DFT results

| formula | symmetry | system | method | remark | result | measured |
|---|---|---|---|---|---|---|
| Hf-Ru-Rh compound Hf$_{6}$RuRh | I4/mmm | - | HSE06 | - | electronic density of states near the Fermi level (within about 0.2 eV) 0.707 states/eV per atom; polycrystalline shear modulus in the Voigt-Reuss-Hill approximation 69.30 GPa; VRH Young's modulus 177.7 GPa; stiffness matrix element C11 225.7 GPa; stiffness matrix element C12 112.4 GPa; stiffness matrix element C13 94.66 GPa | - |
| Pb$_{3}$GeO$_{5}$ | P-43m | - | r²SCAN | - | volume per atom 17.1 Å³ per atom | Pb3GeO5 (P21): volume = 16.69 Å³/atom (diffraction) |
| Cr2SbTe6 | P-31m | - | r2SCAN+rVV10 | - | electronic density of states near the Fermi level (within about 0.2 eV) 0.506 states/eV per atom; spin polarization around the Fermi energy -8.83 %; maximum local spin moment 3.111 μ_B | - |
| GeSi8C | R3m | - | HSE06 | - | electronic density of states near the Fermi level (within about 0.2 eV) 0.021 states/eV per atom | - |
| Mg-Rh-Cu compound Mg$_{5}$RhCu | P4/mmm | with the lattice vectors of Mg$_{5}$RhAg | GGA-PBEsol | - | incompressibility 51 GPa | - |
| Fe-Pt compound Fe$_{5}$Pt$_{3}$ | I-4m2 | - | r²SCAN | - | volume per atom 13.5 Å³ per atom | - |
| LuBiO3 | R3c | - | PBEsol+D3(BJ) | - | electron band mass 1.01 m_0 | - |
| Y$_{3}$NiLiCuAl$_{3}$ | P-62c | (0001) in-plane biaxial strain of +2.4% | HSE06 | - | electronic density of states near the Fermi level (within about 0.4 eV) 0.555 states/eV per atom | - |
| TiNiAl6 | C2 | -2.4% uniaxial strain along [100], other dimensions held | HSE06 | - | calculated energy band gap 0.00 eV | - |
| Tl$_{2}$FeF$_{5}$ (thallium iron fluoride) | P4/mmm | - | r²SCAN | - | magnetic moment 0.00 μ_B/atom | - |
| In3AlP3As | P3m1 | - | GGA-PBEsol | - | volume per atom 24.7 Å³ per atom | - |
| SrSnO$_{3}$ (strontium tin oxide) | Imma | pressurized to 5 GPa | GGA-PBEsol | - | volume per atom 12.9 Å³ per atom | SrSnO3 (Pnma) at ambient pressure: volume = 13.13 Å³/atom (diffraction) |
| Cu$_{2}$SrSnSe$_{4}$ (copper strontium tin selenide) | I-42m | - | B3PW91 | doubtful: it relaxed to a cell whose proportions differ from the given one's by over 8% | calculated E$_{g}$^dir 2.115 eV | - |
| Sc-Cu-Zn-Al compound ScCuZnAl | F-43m | - | r2SCAN+rVV10 | - | ΔH$_{f}$ -0.42 eV per atom | - |
| 1T-MnTe$_{2}$ | - | - | r2SCAN+rVV10 | - | magnetic moment 1.05 μ_B/atom | - |
| delafossite CuInO$_{2}$ | R-3m | - | GGA-PBEsol | - | softest optical mode frequency at q = 0 (negative if unstable) 125.4 cm-1 | - |
| KClF$_{6}$ | R-3m | - | BLYP+D3 | - | stiffness matrix element C13 23.77 GPa; stiffness matrix element C33 69.55 GPa; stiffness matrix element C44 14.27 GPa; polycrystalline Poisson's ratio ν (Hill average) 0.322; longitudinal sound velocity v$_{l}$ (polycrystalline) 4.834 km/s; S-wave velocity of the polycrystalline material 2.479 km/s | - |
| CaAg$_{2}$Se$_{2}$ (calcium silver selenide) | P-3m1 | - | HSE06 | - | calculated E$_{g}$^dir 1.528 eV; orientationally averaged effective hole mass (harmonic average) 0.603 m_0 | - |
| BeCd$_{2}$Se$_{2}$Te | P3m1 | - | MACE-MPA-0 (machine-learned potential) | without LO-TO splitting | highest-frequency Γ mode without LO–TO splitting 496 cm-1 | - |
| Ti$_{6}$Ga$_{2}$S (titanium gallium sulfide) | Fm-3m | - | MACE-MPA-0 (machine-learned potential) | - | ΔH$_{f}$ -0.47 eV per atom | - |
| Cu-Hf compound CuHf | Pm-3m | - | r²SCAN | - | stiffness matrix element C44 34.56 GPa; maximum local spin moment 0.000 μ_B; polycrystalline Poisson's ratio ν (Hill average) 0.434; longitudinal sound velocity v$_{l}$ (polycrystalline) 3.696 km/s; S-wave velocity of the polycrystalline material 1.264 km/s; Debye temperature (elastic) 167.8 K | - |
| Rh-Mg-Sn compound Rh$_{2}$Mg$_{2}$Sn | P-3m1 | - | HSE06 | doubtful: the k-mesh, or the interpolation on it, may be too coarse | electronic density of states near the Fermi level (within about 0.2 eV) 0.400 states/eV per atom | - |
| HfZr$_{3}$Si$_{2}$C$_{6}$ | P3m1 | - | HSE06 | - | calculated E$_{g}$^dir 1.491 eV | - |
| ZrSnSSe3 | Cm | - | r2SCAN+rVV10 | - | ΔH$_{f}$ -0.99 eV per atom | - |
| AuAs3O6 | P2/m | - | r²SCAN | without LO-TO splitting | highest-frequency Γ mode without LO–TO splitting 639 cm-1 | - |
| Sr$_{2}$MnReO$_{6}$ (strontium manganese rhenium oxide) | Fm-3m | pressurized to 16 GPa | LAK | - | electronic density of states near the Fermi level (within about 0.2 eV) 0.814 states/eV per atom; spin polarization around the Fermi energy 51.03 %; maximum local spin moment 2.142 μ_B | - |
| NaCu$_{2}$SbS$_{4}$ | I-42m | with the lattice vectors of AgCu$_{2}$SbS$_{4}$ | r²SCAN | - | avg. NN distance r$_{NN}$ 2.338 Å; ⟨d$_{NN}$⟩ (Na site, 4-fold coordination) 2.610 Å | - |
| Co-Ga compound Co$_{5}$Ga$_{6}$ | Immm | -2% uniaxial deformation along [100] | r²SCAN | - | E$_{strain}$ 4.035 meV atom⁻¹; σ$_{uniaxial}$ (tensile > 0) -5.165 GPa | - |
| BaSr$_{2}$Ag$_{3}$O$_{6}$ (barium strontium silver oxide) | C2/m | - | LDA | - | volume per atom 14.7 Å³ per atom | - |
| Be$_{2}$Zn$_{5}$S$_{5}$Se$_{2}$ | R3m | - | PET-OMat-S (machine-learned potential) | - | volume per atom 19.5 Å³ per atom | - |
| Ag-Al compound Ag$_{2}$Al$_{3}$ | I4/mmm | with the lattice vectors of Ru$_{2}$Al$_{3}$ | SCAN+rVV10 | - | calculated energy band gap 0.00 eV | - |
| TiVS2 | P312 | - | GGA-PBEsol | - | electronic density of states near the Fermi level (within about 0.4 eV) 0.686 states/eV per atom; energy relative to the ordered P-31m structure -4.400 meV atom⁻¹ | - |